Calculations on YRh2NiB (P4/mmm) (+2% uniaxial strain along [100]) with LDA yield a density of states within about 0.2 eV of the Fermi level of 0.069 states/eV per atom.

With PBEsol, we obtain for rhombohedral MgPdO3 (No. 148) a shear modulus (Hill average) of 74.85 GPa, a Young's modulus (Hill average) of 195.8 GPa, an elastic constant C11 of 286.6 GPa, an elastic constant C12 of 134.0 GPa and an elastic constant C13 of 119.8 GPa.

Calculations on monoclinic Rb2AuCuSe2 (No. 12) (-1% [001] uniaxial strain) with r2SCAN yield a static permittivity of 7.

Calculations on vacancy-ordered double perovskite cesium hexabromotellurate (No. 225) with HSE06 yield a calculated band gap of 2.7 eV. Experiment gives Cs2TeBr6 (Fm-3m) an optical gap of 2.2 eV (optical).

With r2SCAN, we obtain for L10 NiPt (P4/mmm) a density of 16.06 g/cm³, a mean distance to the nearest neighbour of 2.620 Å, a lattice constant a of 2.709 Å, a lattice constant c of 3.574 Å and a mean distance from the Ni site to its 12 nearest neighbours of 2.650 Å.

With rVV10, we obtain for CoRh3Se8 (R-3m) an energy of formation of -0.3 eV/atom.

Calculations on Ni4ZnAs3 (P-6m2) with PET-OMat-S (machine-learned potential) yield a shear modulus (Hill average) of 34.72 GPa, a Young's modulus (Hill average) of 95.47 GPa, an elastic constant C11 of 154.7 GPa, an elastic constant C12 of 120.7 GPa, an elastic constant C13 of 99.42 GPa and an elastic constant C33 of 199.2 GPa.

With PBEsol, we obtain for tetragonal ordered BaZn0.5Cd0.5 (No. 123) a lowest optical phonon at the zone centre (negative if imaginary) of 30.14 cm⁻¹, a resistivity from phonons at 300 K (in the basal plane) of 25.11 μΩ cm, a resistivity from phonons at 300 K (along c) of 24.22 μΩ cm, an electron-phonon coupling constant λ of 0.485 and an electrons' mean free path at 300 K of 5.993 nm.

With PBEsol, we obtain for tetragonal lead diselenide (No. 140) ((001) plane strained biaxially by -0.75%) an energy relative to the unstrained cell of 0.815 meV/atom and a mean in-plane stress, positive in tension of -0.609 GPa.

Calculations on tetragonal AuCu5Sn2 (No. 139) with PBEsol+D3(BJ) yield a volume of 14 Å³/atom.

With PBEsol, we obtain for rhombohedral La2SH4 (No. 166) a static permittivity of 14.

With r2SCAN, we obtain for trigonal ordered Cs0.5K0.5CdP (No. 164) a lowest optical phonon at the zone centre (negative if imaginary) of 46.83 cm⁻¹, a mean lattice thermal conductivity at 300 K of 1.848 W/(m K), a lattice thermal conductivity across the c axis at 300 K of 2.401 W/(m K), a lattice thermal conductivity along the c axis at 300 K of 0.743 W/(m K) and a mean lattice thermal conductivity at 300 K with a single isotope of each element of 1.872 W/(m K).

With r2SCAN, we obtain for trigonal CsKLiInCl6 (No. 156) (remark: doubtful: the cell and its end members may not have kept one structure) an energy of mixing from Cs2LiInCl6 and K2LiInCl6 in the P-3m1 structure of 2.225 meV/atom.

Calculations on triclinic ordered Na2SnSe1.5S0.5Te (No. 1) with PBEsol yield a bulk modulus of 19 GPa.

With PBEsol, we obtain for monoclinic bismuth tetroxide (No. 15) (-1.6% [100] uniaxial strain) (remark: without LO-TO splitting) a top optical phonon of 646 cm-1.

Calculations on tetragonal TiAu2 (No. 139) (+1.6% [100] uniaxial strain) with r2SCAN yield a density of states within about 0.2 eV of the Fermi level of 0.453 states/eV per atom, a mean Fermi velocity of 3.291 10⁵ m/s, a spin polarisation near the Fermi level of 42.17 %, a largest spin moment on one atom of 0.477 μB, an energy relative to the unstrained cell of 0.055 meV/atom and a uniaxial stress, positive in tension of -0.099 GPa.

Calculations on Al3B4N7 (R3m) with r2SCAN yield a mean electron mass of 0.42 m_e.

With optB86b-vdW, we obtain for Ir4Sn3Pb5 (P-43m) a volume of 23 Å³/atom.

With PBEsol, we obtain for tetragonal ordered K0.5Li0.5MgAs (No. 99) an energy of formation of -0.6 eV/atom.

Calculations on Zr2Ta2Pt (I4/mmm) with PET-OMAD-S (machine-learned potential) (remark: without LO-TO splitting) yield a top optical phonon of 209 cm-1.

Calculations on trigonal TaZrS3Te (No. 156) with RPA@PBEsol (remark: doubtful: it includes the strain energy of another functional's geometry) yield an energy of formation of -1.2 eV/atom.

Calculations on Cu3SbS2Te2 (Cmm2) (on the lattice of Cu3VS2Te2) with LDA yield a calculated band gap of 0.0 eV.

With PBEsol, we obtain for monoclinic V3Zn6Al2Ga (No. 12) (pressurized to 4 GPa) a lowest optical phonon at the zone centre (negative if imaginary) of 126.3 cm⁻¹.

Calculations on KGeSb (P63mc) with PBEsol on HSE06 bands with spin–orbit coupling yield an electron mobility at 300 K (mean over directions) of 2228 cm²/(V s), an electron mobility at 300 K (in the basal plane) of 2732 cm²/(V s), an electron mobility at 300 K (along c) of 1220 cm²/(V s), a hole mobility at 300 K (mean over directions) of 217.0 cm²/(V s), a hole mobility at 300 K (in the basal plane) of 103.4 cm²/(V s) and a hole mobility at 300 K (along c) of 444.1 cm²/(V s).

Calculations on cubic BeSe2 (No. 205) with PBEsol yield a lowest optical phonon at the zone centre (negative if imaginary) of 119.1 cm⁻¹ and a birefringence (extraordinary less ordinary index) of 0.000.

Calculations on Ba2CuZnSn2 (P-6m2) with r2SCAN yield a lattice constant a of 4.597 Å, a lattice constant c of 10.18 Å, a density of 5.713 g/cm³ and a mean distance to the nearest neighbour of 2.978 Å.

Calculations on Li2MgBr2Cl2 (Cmmm) with r2SCAN+D3(BJ)-ATM yield a mean electronic relative permittivity of 3.010 and a long-wavelength refractive index (mean over directions) of 1.735.

With PBEsol, we obtain for triclinic CaGa2S3Se (No. 1) a static permittivity of 11.

Calculations on Ca2Ir2AlSi (P4mm) with PBEsol yield a density of states within about 0.2 eV of the Fermi level of 0.471 states/eV per atom, a shear modulus (Hill average) of 50.01 GPa, a Young's modulus (Hill average) of 122.3 GPa, an elastic constant C11 of 189.6 GPa, an elastic constant C12 of 62.54 GPa and an elastic constant C13 of 35.92 GPa.

Calculations on tetragonal Fe2CuPt (No. 123) with PBEsol+SOC yield a density of states within about 0.4 eV of the Fermi level of 0.715 states/eV per atom, a largest spin moment on one atom of 2.802 μB and a largest orbital moment on one atom, in size of 0.081 μB.

With r2SCAN, we obtain for trigonal RhAg2CuAl4 (No. 156) (remark: without LO-TO splitting) a top optical phonon of 358 cm-1.

Calculations on rhombohedral FeRu2Al (No. 166) with LDA yield a density of states within about 0.4 eV of the Fermi level of 0.811 states/eV per atom and a largest spin moment on one atom of 2.639 μB.